First-principles data

HSE06 hybrid DFT run on AuCuIn2Te4 in C2 finished: theoretical Eg = 0.55 eV
HISS run on tetragonal LaPd₄Sn₂ in I4/mcm, (101) slab, 14.6 Å thick layer finished: theoretical Eg = 0.00 eV
PBE0 run on Cs3Rb2CuBiSb in R3m finished: theoretical Eg = 1.85 eV
HSE06 hybrid DFT run on monoclinic PtTa₂Te₅Se in Cm finished: theoretical Eg = 0.00 eV
GAM run on cubic ordered In₀.₇₅Ga₀.₂₅Se in Pm3̄m finished: theoretical Eg = 0.00 eV
r2SCAN meta-GGA run on rhombohedral LiAlO₂ (lithium aluminate) in R3m finished: theoretical Eg = 2.80 eV
vdW-DF-C09 run on TaMnCo2 in Fm-3m, (110) surface, 6.2 Å film finished: theoretical Eg = 0.00 eV
HSE06 hybrid DFT run on monoclinic HfVO₄ in P2₁/c, (001) slab, 4.9 Å thick layer finished: theoretical Eg = 2.90 eV
HISS run on tetragonal Y₄Co₄InGa in P4/m (remark: doubtful: it relaxed to a cell whose proportions differ from the given one's by over 8%) finished: theoretical Eg = 0.00 eV
GLLB-SC run on triclinic MgHgZn₂TeSe₃ in P1 finished: theoretical Eg = 1.65 eV
r²SCAN+SOC run on orthorhombic TaPt₂Pd in Pmmn finished: theoretical Eg = 0.00 eV
r2SCAN meta-GGA run on tetragonal NaAg₂Cl₃ in I4/mmm, (100) slab, 7.8 Å thick layer finished: theoretical Eg = 2.23 eV
HSE06 hybrid DFT run on rhombohedral La₅NS₄ in R3̄m, (112̄0) slab, 6.0 Å thick layer finished: theoretical Eg = 0.00 eV
HSE06 hybrid DFT run on orthorhombic Li₂ZrO₃ (lithium zirconate) in Cmmm, (010) slab, 4.7 Å thick layer finished: theoretical Eg = 5.28 eV [experimental value: bulk Li2ZrO3 (C2/c): smallest direct gap 5.5 eV (powder, UV-vis diffuse reflectance)]
HISS+SOC run on LaTiO3 in C2/m, (001) surface, 11.7 Å film finished: theoretical Eg = 0.17 eV [experimental value: bulk LaTiO3 (perovskite): band gap 0.2 eV (Mott insulator)]
HSEsol run on monoclinic YInGaN₃ in P2₁ finished: theoretical Eg = 2.75 eV
r2SCAN meta-GGA run on rhombohedral Zr₂C (dizirconium carbide) in R3̄m, (112̄0) slab, 8.3 Å thick layer finished: theoretical Eg = 0.00 eV
HSE06 hybrid DFT run on Tl2MnCl6 in Fm-3m finished: theoretical Eg = 1.48 eV
DFT (PBEsol) run on rhombohedral Ba₂SrNb₂O₈ in R3̄m finished: theoretical Eg = 4.38 eV
MS0 run on monoclinic BaAu₂Al₃ in C2/m, (110) slab, 8.4 Å thick layer finished: theoretical Eg = 0.00 eV
vdW-DF3-opt1 run on CaIn2Ir4Ge4, (001) film, about 13 Å thick (on the ordered crystal's own axes) finished: theoretical Eg = 0.00 eV
HISS run on WMo, (111) film, about 7 Å thick finished: theoretical Eg = 0.00 eV
HSE06 hybrid DFT run on BaSrTi2O6 in P4mm finished: theoretical Eg = 3.25 eV [experimental value: Ba0.5Sr0.5TiO3 (alloy, Pm-3m): optical gap 3.96 eV (film)]
HSE06 hybrid DFT run on orthorhombic CrCuMn₂O₄F₄ in Immm (remark: doubtful) finished: theoretical Eg = 0.46 eV
r2SCAN meta-GGA run on monoclinic BaAuSbTe₃ in P2₁/m finished: theoretical Eg = 0.43 eV
DFT (PBEsol) run on TaWMo, (100) film, roughly 13 Å in thickness, outermost Mo sites occupied by Co finished: theoretical Eg = 0.00 eV
vdW-DF-cx run on monoclinic Sr₂Ir₂Si in C2/c finished: theoretical Eg = 0.00 eV
DFT (PBEsol) run on rhombohedral Co₃Al₄ in R3m finished: theoretical Eg = 0.00 eV
optB86b-vdW run on monoclinic Al₃Ga₃S₆Te₂Se in Cm finished: theoretical Eg = 0.27 eV
HSE06 hybrid DFT run on trigonal CdHg₅Te₆ in P31m finished: theoretical Eg = 0.24 eV
r²SCAN50 run on monoclinic InS₂ in C2/m finished: theoretical Eg = 3.77 eV
r²SCAN+rVV10 run on tetragonal TiIr₂In in P4/mmm finished: theoretical Eg = 0.00 eV